Computed values

Within PET-OMAD-S (machine-learned potential), ordered ZrPtSn$_{0.25}$Ge$_{0.25}$Si$_{0.5}$ (#6) is found to have a volume of 19.4 Å³/atom.

wurtzite-stannite CdCu$_2$SiS$_4$ was studied in DFT-PBEsol, where its volume equals 18.8 Å³/atom. As measured, CdCu2SiS4 (Pmn21) has a volume of 19.24 Å³/atom (diffraction).